rutile-type SiO2 | r²SCAN | theoretical min. direct gap 6.371 eV [measured: optical gap 8.75 eV (single crystal, 290 K, optical absorption threshold)]
orthorhombic PdNiSi2 (Pmn2_1, no. 31) | GGA-PBE | enthalpy of formation -0.48 eV atom⁻¹
cubic TiSrO3 (Pm-3m, no. 221) | HSEsol | theoretical min. direct gap 3.576 eV [measured: smallest direct gap 3.77 eV (cubic perovskite, single crystal, 300 K, spectroscopic ellipsometry)]
tetragonal CdSnSe2 (P4/mmm, no. 123), +2.4% axial strain along [001] at fixed cross-section | GGA-PBE (remark: doubtful: the differences between the cells may be largely numerical noise or rounding) | average DOS within approximately ±0.2 eV of the Fermi level 0.206 states/eV per atom
InGaSe2, sheet, +3.2% uniaxial strain along a shortest lattice vector | GGA-PBE (remark: doubtful) | valence band maximum below the vacuum level 5.80 eV
monoclinic Ga6WTi (C2/m, no. 12) | r²SCAN | atomic volume 15.1 Å^3/atom
rhombohedral InF3 (R-3c, no. 167) | GW (G0W0 from PBEsol) | theoretical min. direct gap 7.481 eV [measured: band gap 8.2 eV]
monoclinic ordered Cd0.75Zn0.25Se (P2_1, no. 4) | Stillinger-Weber (force field) | atomic volume 26.4 Å^3/atom
monoclinic TaAlO4 (C2/m, no. 12), +4.5% uniaxial strain parallel to [010] | HSE06@PBE | theoretical band-gap energy 5.82 eV
trigonal CrLaTeO6 (P-31c, no. 163), +1.5% uniaxial strain parallel to [11-20] | r²SCAN | c-axis lattice parameter 10.36 Å | calculated density 5.694 g cm⁻³ | ⟨dNN⟩ 1.995 Å | minimum first-shell coordination distance d_min of La 2.448 Å | longest La bond length in the first coordination shell 2.454 Å | average lateral strain -0.551 %
tetragonal EuH2 (P4_2/mnm, no. 136) | GGA-PBEsol (remark: doubtful) | average DOS within approximately ±0.2 eV of the Fermi level 0.820 states/eV per atom | spin polarisation of the electronic states near the Fermi level 98.14 %
SnSSe (P21/m) | GW (G0W0 from PBE) | theoretical band-gap energy 1.17 eV [measured: SnSSe (alloy, P-3m1): band gap 1.59 eV (nanostructure, diffuse reflectance)]
Re2Se3Te (P3m1) | rev-vdW-DF2 | atomic volume 21.4 Å^3/atom
ScInN2 (R-3m) | GGA-PBE | enthalpy of formation -0.77 eV atom⁻¹
tetragonal ordered Zn0.5Mg0.5 (P4/mmm, no. 123) | GGA-PBEsol | elastic constant C33 56.75 GPa | elastic constant C44 41.62 GPa | ν (Hill average) 0.360 | longitudinal sound speed in the polycrystalline material 4.272 km s⁻¹ | speed of sound (shear waves, polycrystal) 1.997 km s⁻¹ | θD from elastic constants 259.1 K
tetragonal NbCoF6 (P4_2/mcm, no. 132) | PBE+U | atomic volume 12.5 Å^3/atom